DFT results

Crystal & Space group & System & Theory & Remark & Result & measured \\
\hline
(100)-oriented RbCsO$_2$ surface & No. 44 & slab thickness = 10.5 Å & TPSS & doubtful: it includes the strain energy of another functional's geometry & γ$_{surf}$ 0.33 J/m² & - \\
(110)-oriented ScTaGa₂As₂ surface & F222 & thickness t = 4.4 Å & GGA-PBEsol & - & γ$_{surf}$ 0.96 J/m² & - \\
Ge$_3$Si$_2$C & No. 8 & neutral Va$_{Ge}$ (site 2 of 6), 36-atom simulation cell, with respect to the elemental phases & LAK & doubtful: it includes the strain energy of another functional's geometry & defect formation enthalpy ΔH$_f$ 0.96 eV & - \\
CrOCl & No. 59 & - & LDA+U & - & largest local spin magnetic moment μ$_{spin}$ 2.947 μB & - \\
(010)-oriented AlGa$_2$As$_3$ surface & No. 44 & slab thickness = 12.1 Å & LDA & - & ionization potential 5.29 eV & - \\
Sc2OSeTe & R3m & (11-20) surface, 5.5 Å film & GGA-PBE & doubtful: it includes the strain energy of another functional's geometry & γ$_{surf}$ 0.41 J/m² & - \\
(010)-oriented Hg$_2$SSe surface & No. 8 & slab thickness = 8.5 Å & GGA-PBEsol & - & ionization potential 5.55 eV & - \\
Ga$_2$In$_3$P$_3$As$_2$ & No. 8 & - & GGA-PBEsol & - & calculated E$_{LUMO}$ − E$_{HOMO}$ 0.093 eV & - \\
FeCo2Pt & Pmmm & (110) surface, 4.2 Å film & GGA-PBE & - & calculated VBM–CBM gap 0.00 eV & - \\
FeSe & No. 129 & freestanding sheet, 4L & rev-vdW-DF2 & doubtful & E$_{vac}$ − E$_F$ 4.56 eV & FeSe (P4/nmm): work function 5.05 eV (on the (001) face, by laser photoemission, on a cleaved crystal) \\
rutile MnF$_2$ & - & Ga$_{Mn}$, substitution level 1/8 & r²SCAN & - & total spin moment per cell 4 μB; largest local spin magnetic moment μ$_{spin}$ 4.223 μB & - \\
(010)-oriented Zn$_4$S$_3$Se surface & No. 8 & slab thickness = 9.8 Å & GGA-PBE & - & γ$_{surf}$ 0.38 J/m² & - \\
stannite SnHgCu$_2$Se$_4$ & No. 121 & neutral Se$_{Sn}$, calculated in a cell of 32 atoms & GGA-PBEsol & - & calculated E$_{LUMO}$ − E$_{HOMO}$ 0.000 eV & - \\
Ge2SiC3 & Cm & (010) surface, 4.8 Å film & SCAN & - & E$_{vac}$ − E$_F$ 4.81 eV & - \\
(100)-oriented Al$_2$In$_2$Sr surface & No. 44 & slab thickness = 9.4 Å & r2SCAN+rVV10 & - & E$_{vac}$ − E$_F$ 3.90 eV & - \\
ScTaFe3Pt3 & P-4m2 & under -1% of biaxial strain in the (001) plane & GGA-PBE & - & lattice constant a 3.809 angstrom; c 8.024 angstrom & - \\